DFT results

HSE06 run on Cd3O2Cl2 [P21/c, monoclinic] finished: calculated minimum direct energy gap = 2.84 eV, calculated fundamental gap including spin–orbit effects = 2.68 eV
HSE06 run on LiEuPSe4 [Ama2, orthorhombic] finished: calculated minimum direct energy gap = 1.37 eV; vs lab value: optical gap 2.0 eV (at an unstated temperature)
HSE06 run on struvite-type RbMgAsO4·6H2O finished: calculated minimum direct energy gap = 6.38 eV, calculated fundamental gap including spin–orbit effects = 6.32 eV
r2SCAN+rVV10 run on potassium lithium neptunium bromide (KLiNpBr6) [P-31c, trigonal] finished: calculated minimum direct energy gap = 1.76 eV, calculated fundamental gap including spin–orbit effects = 1.54 eV
HSE06 run on cesium beryllium uranium sulfide (CsBeUS4) [P21/m, monoclinic] finished: calculated minimum direct energy gap = 1.05 eV
HSE06 run on rhombohedral antimony selenide finished: calculated minimum direct energy gap = 0.32 eV, calculated fundamental gap including spin–orbit effects = 0.19 eV, calculated Eg^dir (with SOC) = 0.19 eV; vs lab value: Sb2Se3 (orthorhombic, Pnma): band gap 1.2 eV; Sb2Se3 (phase not stated): smallest direct gap 1.17 eV (polycrystal, stoichiometric)
r2SCAN run on CsMn(SeO4)2 [C2/m, monoclinic] finished: calculated minimum direct energy gap = 0.90 eV
r2SCAN+rVV10 run on C10H24N2NiO6 [C2, monoclinic] finished: calculated minimum direct energy gap = 3.62 eV
r2SCAN run on Li4CrPo3O12 [P2, monoclinic] finished: calculated minimum direct energy gap = 0.69 eV, calculated fundamental gap including spin–orbit effects = 0.64 eV
HSE06 run on PSe3Cl [P21, monoclinic] finished: calculated minimum direct energy gap = 2.65 eV, calculated fundamental gap including spin–orbit effects = 2.54 eV
HSE06 run on PaHSI [R3m] finished: calculated minimum direct energy gap = 2.32 eV
HSE06 run on CdBrCl2 [P-1, triclinic] finished: calculated minimum direct energy gap = 2.69 eV, calculated fundamental gap including spin–orbit effects = 2.63 eV